DFT results

With PET-MAD-S 1.6 (machine-learned potential), we obtain for Sc2Ge in #129 a C44 of 55.64 GPa, a ν_VRH of 0.226, a vL (polycrystal) of 5.692 km/s, a transverse wave speed cT in a polycrystalline solid of 3.387 km/s and a θD from elastic constants of 405.3 K.
Calculations on TiSi4C5 in #44 with r2SCAN yield a bulk modulus K of 212 GPa.
Calculations on LiAgO in #216 with HISS yield a theoretical direct gap Eg,dir of 0.894 eV and a hole effective mass mh* harmonically averaged over directions of 0.698 m_e.
With PET-MAD-S 1.6 (machine-learned potential), we obtain for GaAl4AsSb4 in #160 (+3% biaxial strain in the (0001) plane, other dimensions held) a wavenumber of the lowest-lying optical phonon at the Brillouin zone centre (negative if imaginary) of 37.50 cm⁻¹.
With TM, we obtain for NbIn2 in #123 a DOS within ~0.2 eV of EF of 0.348 states/eV per atom and a mean Fermi speed of 5.979 10⁵ m/s.
Calculations on CdAlSbTe in R3m with M08-HX yield a theoretical band gap of 4.05 eV.
Calculations on HfZrTiS6 in #8 with rev-vdW-DF2 yield a hole effective mass mh* harmonically averaged over directions of 0.694 m_e.
With r2SCAN0, we obtain for Cs2Y2MgCdSe6 in Amm2 a theoretical direct gap Eg,dir of 4.412 eV.
Calculations on Ca2Zn3S4Te in #160 with HISS yield a theoretical band gap of 1.32 eV.
Calculations on Ti7InN2 in #225 with SevenNet-0 (machine-learned potential) (remark: without LO-TO splitting) yield a top zone-centre optical mode of 456 cm⁻¹.
Calculations on LaTaO4 in #36 with HSE06 yield a theoretical band gap of 4.99 eV.
Calculations on InGaO3 II (-0.75% uniaxial strain along [11-20]) with r2SCAN yield an atomic volume of 11.5 Å3/atom. Experiment gives unstrained InGaO3 (P63/mmc) a volume of 11.42 Å³/atom (diffraction).
With PET-OMAD-S (machine-learned potential), we obtain for HfO2 in P42/nmc an atomic volume of 10.9 Å3/atom. As measured, HfO2 (P21/c) has a volume of 11.53 Å³/atom (diffraction).
Calculations on CdHfF6 in #225 (on the lattice of ZnHfF6) with DD-r2SCANH yield a theoretical band gap of 11.41 eV.
With SG4, we obtain for CsKTe in #131 a θD from elastic constants of 103.8 K.
Calculations on KAuGe2 in #123 with r2SCAN yield an atomic volume of 43.7 Å3/atom.